Simulation summary

tetragonal Mn2LaSr2O7 (I4mm, tetragonal), ferromagnetic by r2SCAN -> D(E) averaged from about 0.4 eV below to about 0.4 eV above EF 0.090 states/eV per atom, spin polarization around the Fermi energy 99.90 %, largest single-site spin moment (m_max) 3.317 μ_B; vs observed: Mn2LaSr2O7 (bilayer Ruddlesden-Popper, tetragonal, type-A AFM, I4/mmm): ordered moment 2.63 μB (for Mn, 20 K, single crystal neutron diffraction)
rhombohedral TiSrSb2 (R-3m, rhombohedral) by optB88-vdW (remark: doubtful: it includes the strain energy of another functional's geometry) -> enthalpy of formation -0.7 eV per atom
triclinic FeTeCl7 (P1, triclinic), at 4 GPa by rev-vdW-DF2 (remark: doubtful) -> directional harmonic mean hole mass ⟨1/mh*⟩⁻¹ 2.594 m0
cubic GaCo6MgC2 (Fm-3m, cubic), ferromagnetic by PBEsol -> magnetic moment per atom 0.1 Bohr magnetons per atom
orthorhombic C4H10N2O4 (P2_12_12_1, orthorhombic), at 2 GPa by HSE06+D3(BJ) -> calculated VBM–CBM gap 6.6 eV; vs observed: C4H10N2O4 (P212121) at ambient pressure: optical gap 5.1 eV (single crystal, UV-vis absorbance and diffuse reflectance edge)
monoclinic ZrHfS3Se (Cm, monoclinic) by PET-MAD-S 1.6 (machine-learned potential) (remark: doubtful: it includes the strain energy of another functional's geometry) -> enthalpy of formation -1.8 eV per atom
trigonal In2CuAg2Ni (P3m1, trigonal), -1.5% (0001) biaxial strain by LDA -> D(E) averaged from about 0.2 eV below to about 0.2 eV above EF 0.307 states/eV per atom
trigonal Bi2Zn2KCs (P-3m1, trigonal) by BLYP (remark: without LO-TO splitting) -> highest phonon wavenumber at q = 0 (without LO–TO splitting) 143 cm⁻¹
C54 titanium digermanide, uniaxial [100] strain of +1% by r2SCAN+rVV10 -> V/N 16 Å3/atom; vs observed: unstrained TiGe2 (Fddd): volume 15.97 Å³/atom (diffraction)
rhombohedral Al2In3As2Sb3 (R3m, rhombohedral), -1% (0001) biaxial strain by PBEsol -> V/N 29 Å3/atom
orthorhombic sodium selenate (Cmcm, orthorhombic), uniaxial [010] strain of -1.5% by PBEsol -> calculated VBM–CBM gap 3.4 eV
tetragonal SnPt6Cr (P4/mmm, tetragonal), in the CrRh6Sn lattice by BLYP+SOC -> magnetic moment per atom 0.3 Bohr magnetons per atom